## U2O2Te(101) slab in #139, 3.7 Å slab
vdW-DF2 results
remark: doubtful: it includes the strain energy of another functional's geometry
γ_surf: 0.78 J/m²

## HfCo2Al5(100) slab in #139, 5.9 Å slab
r²SCAN results
WF: 4.48 eV

## LaIr3Zn2 in #191
HISS results
average DOS within approximately ±0.4 eV of the Fermi level: 0.458 states/eV per atom

## Ba2ZrTiO6 in #225, Ga_Ti defect, 1 in every 4 substituted
GGA-PBEsol results
calculated widest DOS gap near the Fermi level E_F: 2.434 eV
calculated energy of the lowest unoccupied state relative to the highest occupied state: 0.000 eV
measured: undoped Ba2ZrTiO6 (alloy, Pm-3m): band gap = 3.3 eV (diffuse reflectance)